Task: estimate the DFT (r2SCAN) result for Sr2ScVO6 in C2/m, #12.
Answer: heat of formation -3.25 eV/atom

Q: What does BEEF-vdW against the same structure give for SrAl2 in I4_1/amd, #141 (compare: structure)?
A: The BEEF-vdW energy relative to the lower-energy structure reported in its trial is 62 meV atom⁻¹.

Task: estimate the hybrid DFT (HSE06) result for Cs3AcBr6 in R-3c.
Answer: calculated direct band gap 5.92 eV

Task: estimate the r2SCANh result for double perovskite Ba2InSbO6.
Answer: net spin moment 0.00 Bohr magnetons per atom

Q: What does the learned potential PET-MAD, at its own relaxed structure and not DFT's give for KTl4Te3 in I4/mcm, #140?
A: The volume after relaxation with a machine-learning potential only is 33.74 Å³/atom, the MLFF formation energy at the MLFF-optimized geometry is -0.537 eV/atom and the ΔE_hull from MLFF-only structural relaxation is 21 meV atom⁻¹.

Task: estimate the DFT (r2SCAN) result for Li3LuF6 in P-31c, #163.
Answer: density ρ 4.25 g/cm^3, formation energy ΔEcp relative to the most competing phases 156 meV atom⁻¹ and atomisation energy per atom 4.95 eV/atom

Task: estimate the DFT (r2SCAN) result for NiSiP4 in P2/m, #10.
Answer: density ρ 3.88 g/cm^3, formation energy ΔEcp relative to the most competing phases 48 meV atom⁻¹, atomisation energy per atom 4.06 eV/atom and N(EF) 0.24 per eV per atom

Q: What does hybrid DFT (HSE06) give for TlCrS2 in R-3m, #166?
A: The volume is 20.8 Å³/atom.
In experiments on TlCrS2 (R3m), the volume is 19.80 Å³/atom (diffraction).

Q: What does DFT (PBE) give for Mn2Fe2Co5Sn in R-3m?
A: The calculated bandgap energy is 0.00 eV.

Task: estimate the DFT (PBE) result for SrFe2P2 in I4/mmm.
Answer: volume 16.6 Å³/atom

Task: estimate the DFT (r2SCAN) result for CsBiW2O8 in P-3, #147.
Answer: calculated bandgap energy 4.39 eV

Task: estimate the r2SCAN+U result for MnFeO3 in R3, #146.
Answer: calculated direct band gap 1.88 eV